{"formula": "Co2RhRu", "sg": "P3m1", "case": "ε_biax = +1.5% in the (0001) plane", "xc": "DFT (LDA)", "magnetic moment [μB per atom]": 0.68}
{"formula": "GaAl2N3", "sg": "P3m1", "case": "P3m1 order with 33% unlike pairs", "xc": "HSE06@PBE", "calculated Eg [eV]": 4.48, "measured": "GaAl2N3 (alloy, P63mc): band gap = 4.87 eV (film, optical transmittance and reflectance)"}
{"formula": "SSeV", "case": "2D form, +0.5% in-plane biaxial strain", "xc": "DFT (LDA)", "density of states within about 0.2 eV of the Fermi energy [states/eV per atom]": 0.769, "largest atomic spin magnetic moment [Bohr magnetons]": 0.000}
{"formula": "ZnBi2O6", "sg": "P42/mnm", "case": "+2% biaxial strain in the (001) plane", "xc": "LAK", "atomic volume [Å3/atom]": 13.5}
{"formula": "MoO8Pb2W", "sg": "I-4", "case": "-3% axial strain in the [110] direction", "xc": "DFT-PBEsol", "remark": "doubtful", "CBM effective mass [m_e]": 1.17}
{"formula": "KBa2Ni3O6", "sg": "Fmmm", "xc": "PBE+U", "magnetic moment [μB per atom]": 0.08}
{"formula": "CCa2O6Si", "sg": "R32", "case": "+2.4% biaxial strain in (0001), no Poisson relaxation", "xc": "DFT-PBE", "average distance from each atom to its closest neighbor [angstrom]": 1.634, "shortest bond length from C to its first coordination sphere [angstrom]": 1.310, "longest C bond length in the first coordination shell [angstrom]": 1.310}
{"formula": "Sc3PbC", "sg": "Pm-3m", "case": "+1.5% biaxial strain in the (001) plane, other dimensions held", "xc": "DFT-PBE", "calculated Eg [eV]": 0.00}
{"formula": "gallium phosphide", "sg": "P6_3mc", "case": "with the lattice vectors of GaAs", "xc": "HSE06@PBE", "calculated Eg [eV]": 1.66, "measured": "GaP (P63mc): band gap = 2.19 eV (nanostructure, film, 10 K, photoluminescence excitation)"}
{"formula": "BiInN4Sc2", "sg": "P4/mmm", "case": "+2% biaxial strain in (001), no Poisson relaxation", "xc": "DFT-PBEsol", "average distance from each atom to its closest neighbor [angstrom]": 2.361, "shortest bond length from Sc to its first coordination sphere [angstrom]": 2.361, "longest Sc bond length in the first coordination shell [angstrom]": 2.385}
{"formula": "gallium(II) sulfide", "sg": "R-3m", "case": "-2% axial strain in the [1-100] direction", "xc": "DFT (LDA)", "calculated Eg [eV]": 1.42, "measured": "GaS (3-layer polytype, R-3m): band gap = 2.55 eV (film, room-temperature photoluminescence)"}
{"formula": "magnesium oxide", "sg": "Fm-3m", "case": "uniaxially strained by +3% along [111], zero transverse strain", "xc": "HSE06@PBE", "calculated direct gap Eg,dir [eV]": 6.119, "measured": "unstrained MgO (Fm-3m): band gap = 7.6 eV"}
{"formula": "rutile (titanium dioxide)", "xc": "DFT-PBE", "calculated Eg [eV]": 1.83, "measured": "band gap = 3.0 eV (rutile, direct)"}
{"formula": "vanadium nitride", "sg": "P6_3/mmc", "xc": "DFT-PBE", "N(EF) [states/eV per atom]": 0.553, "Fermi-surface average of vF [10⁵ m/s]": 2.378, "energy per atom referenced to the WC-type structure [meV/atom]": 109.6}
{"formula": "HgSeTe2Zn2", "sg": "P3m1", "xc": "PBEsol0", "calculated direct gap Eg,dir [eV]": 0.452}
{"formula": "NbO8TaY2", "sg": "P2", "case": "at 12 GPa", "xc": "DFT-PBEsol", "remark": "doubtful: the k-points may have missed a band edge, or a crossing of bands", "CBM effective mass [m_e]": 2.84}
{"formula": "CuZnO2", "sg": "P3m1", "xc": "MACE-MPA-0 (machine-learned potential)", "C44 [GPa]": 20.52, "Voigt-Reuss-Hill Poisson ratio ν_VRH": 0.413, "longitudinal acoustic velocity (polycrystalline average) [km/s]": 5.326, "vt (polycrystal) [km/s]": 2.045, "Debye temperature from elastic constants [K]": 301.0}
{"formula": "CMoNNb", "sg": "P3m1", "case": "ε_biax = -1.2% in the (0001) plane", "xc": "DFT-PBE", "density of states within about 0.2 eV of the Fermi energy [states/eV per atom]": 0.277, "energy difference ΔE with respect to the unstrained lattice [meV/atom]": 6.502, "average in-plane normal stress (+ tensile, − compressive) [GPa]": -8.067}
{"formula": "iron diantimonide", "sg": "Pnnm", "xc": "DFT-r2SCAN", "magnetic moment [μB per atom]": 0.38}
{"formula": "O5SnW", "sg": "Cm", "case": "+1.5% biaxial strain in (001), no Poisson relaxation", "xc": "DFT-r2SCAN", "CBM effective mass [m_e]": 1.69}
{"formula": "Ge2TiZr", "sg": "Pmn2_1", "case": "with the lattice vectors of ZrTiSi2", "xc": "WC", "density of states within about 0.2 eV of the Fermi energy [states/eV per atom]": 0.269}
{"formula": "Ge3S4Se2", "case": "2D form", "xc": "HSE06@PBE", "calculated direct gap Eg,dir [eV]": 0.756}
{"formula": "AlGaIn2S6", "sg": "P-6m2", "xc": "DFT-PBEsol", "atomic volume [Å3/atom]": 20.6}
{"formula": "HfZrS4", "sg": "P-3m1", "case": "+1.5% biaxial strain in the (0001) plane", "xc": "SevenNet-l3i5+D3(BJ) (machine-learned potential)", "energy difference ΔE with respect to the unstrained lattice [meV/atom]": 4.643, "average in-plane normal stress (+ tensile, − compressive) [GPa]": 2.222}
{"formula": "Si4Ti3W", "sg": "Pmm2", "case": "ε_biax = +1% in the (001) plane", "xc": "DFT-PBE", "length of lattice vector a [angstrom]": 3.041, "b [angstrom]": 8.237, "length of lattice vector c [angstrom]": 4.816, "mass per unit volume [g/cm³]": 6.054, "average distance from each atom to its closest neighbor [angstrom]": 2.643, "shortest bond length from Ti to its first coordination sphere [angstrom]": 2.633}
{"formula": "δ-Al3Ni2", "case": "+1.6% axial strain in the [0001] direction", "xc": "DFT-PBE", "length of lattice vector a [angstrom]": 4.030, "length of lattice vector c [angstrom]": 4.985, "mass per unit volume [g/cm³]": 4.697, "average distance from each atom to its closest neighbor [angstrom]": 2.458, "shortest bond length from Ni to its first coordination sphere [angstrom]": 2.440, "longest Ni bond length in the first coordination shell [angstrom]": 2.751, "measured": "unstrained Al3Ni2 (hexagonal, P-3m1): a = 4.028, c = 4.891 Å; unstrained Al3Ni2 (P-3m1): density = 4.787 g/cm³ (X-ray)"}
{"formula": "W3VS8", "sg": "P-6m2", "xc": "DFT-PBEsol", "magnetic moment [μB per atom]": 0.04}
{"formula": "Ge4SSe2Te", "sg": "Pm", "xc": "rev-vdW-DF2", "remark": "doubtful", "CBM effective mass [m_e]": 0.25}
{"formula": "S7Sn3TeZr", "sg": "R3m", "xc": "SevenNet-0 (machine-learned potential)", "compression modulus [GPa]": 29}
{"formula": "K2NbO6Ta", "sg": "P4/mmm", "xc": "SevenNet-0 (machine-learned potential)", "atomic volume [Å3/atom]": 13.2}
{"formula": "Si2V4Y", "sg": "P4_2/mnm", "xc": "DFT-PBE", "largest atomic spin magnetic moment [Bohr magnetons]": 0.000}
{"formula": "Sc4AlN5", "sg": "I4/mmm", "xc": "SevenNet-l3i5+D3(BJ) (machine-learned potential)", "remark": "without LO-TO splitting", "highest Γ-point phonon frequency [cm-1]": 744}